Computed values

Al2AsSb [#160] | PET-OMAD-S (machine-learned potential) | elastic constant C44: 28.49 GPa
CuAlAsI, freestanding sheet, biaxially strained in plane by +2.4% | GGA-PBE | ⟨dNN⟩: 2.500 Å | z_max − z_min of the atomic positions: 3.942 Å | minimum first-shell coordination distance d_min of As: 2.315 Å | maximum first-shell bond length around arsenic: 2.459 Å
ZnBi2SnO6 [#146], +1% [11-20] uniaxial strain | GGA-PBEsol | lattice parameter c: 14.19 Å | volumetric mass density: 8.644 g/cm^3 | ⟨dNN⟩: 2.090 Å | minimum first-shell coordination distance d_min of O: 2.029 Å | maximum first-shell bond length around oxygen: 2.510 Å | mean transverse strain ε_trans: -0.394 %
Cs2CoZn2O4 [#15] | PBE+U | formation energy: -1.53 eV/atom
Mg3BiPAs2 [P-6m2], at 1 GPa | GGA-PBEsol | a-axis lattice constant: 4.609 Å | lattice parameter c: 10.84 Å | volumetric mass density: 3.852 g/cm^3 | ⟨dNN⟩: 2.561 Å | minimum first-shell coordination distance d_min of P: 2.642 Å | maximum first-shell bond length around phosphorus: 2.661 Å
PtCu2Al3 [#123] | EAM (force field) (remark: without LO-TO splitting) | ω_max(Γ): 288 cm⁻¹
bct carbon [#139] | HSE06 hybrid DFT | computed energy band gap: 3.48 eV; vs experiment: C (diamond, Fd-3m): band gap = 5.5 eV
FeNiC2O6 [#148] | GGA-PBE (remark: not the ground state) | formation energy: -1.17 eV/atom
HfTa2C3 [#12] | r2SCAN meta-GGA | density of states N(E) averaged over approximately EF ± 0.4 eV: 0.251 states/eV per atom | relative energy E_rel (reference: P2/m ordering): -9.287 meV per atom
Ti3V2CN4 [#166] | DFT-LDA | a-axis lattice constant: 2.926 Å | lattice parameter c: 35.77 Å | volumetric mass density: 5.891 g/cm^3 | ⟨dNN⟩: 2.062 Å
CoNiCu2 [#99], (001)-plane biaxial strain: -3.6% | GGA-PBEsol | density of states N(E) averaged over approximately EF ± 0.2 eV: 0.731 states/eV per atom | average vF: 3.538 10⁵ m/s | electron spin polarization in an energy window around EF: -44.11 % | largest local spin magnetic moment μ_spin: 1.522 Bohr magnetons
BaMn2SbBi [P3m1] | optB88-vdW | magnetic moment per atom: 0.00 μ_B/atom